First-principles data

The Pt<sub>Rh</sub> defect in cubic MgRh<sub>2</sub> [Fd-3m] (1-in-16 replacement) was studied in HSE06, where its substitution energy equals -0.65 eV.
Within HSE06, the (100) surface of tetragonal Nb<sub>5</sub>Pd<sub>2</sub> [I4/mmm] (film 4.9 angstroms in thickness) is found to have a density of states within about 0.2 eV of the Fermi energy of 0.592 states/eV per atom.
Experiment gives BeO (P63mc) an electron affinity of 1.5 eV. The (110) surface of zinc-blende beryllium monoxide (film 13.4 angstroms in thickness) was studied in LDA, where its EA equals 1.62 eV.
triclinic Na<sub>10</sub>Pd<sub>5</sub>S<sub>9</sub>O [P1] (mid pair) was studied in vdW-DF-cx (remark: doubtful: it includes the strain energy of another functional's geometry), where its pair interaction energy E<sub>int</sub> (negative values indicate attraction) equals -0.103 eV.
Within r2SCAN, the Si<sub>In</sub> defect (next to 4 As) in monoclinic In<sub>4</sub>AlN<sub>2</sub>As<sub>3</sub> [Cm] (1-in-12 replacement) is found to have a density of states within about 0.4 eV of the Fermi energy of 0.095 states/eV per atom.
Within vdW-DF, Zn substituting for Cd (site 2 of 6) in CdO [P3m1] (1 in 24) (remark: doubtful: it includes the strain energy of another functional's geometry) is found to have a substitution energy of -0.73 eV.
The (001) surface of Au5Cu6Zn [Immm] (5.9 Å film) was studied in r2SCAN (remark: doubtful), where its density of states within about 0.2 eV of the Fermi energy equals 0.386 states/eV per atom.
Experimentally, undoped BN (3-layer polytype, R3m) has an optical gap of 5.95 eV (8 K, micro-photoluminescence). A neutral H interstitial in r-BN [R3m] (64-atom cell) was studied in LDA, where its calculated largest energy gap near the Fermi level equals 3.264 eV and its calculated energy separation between the highest filled and lowest empty states equals 0.000 eV.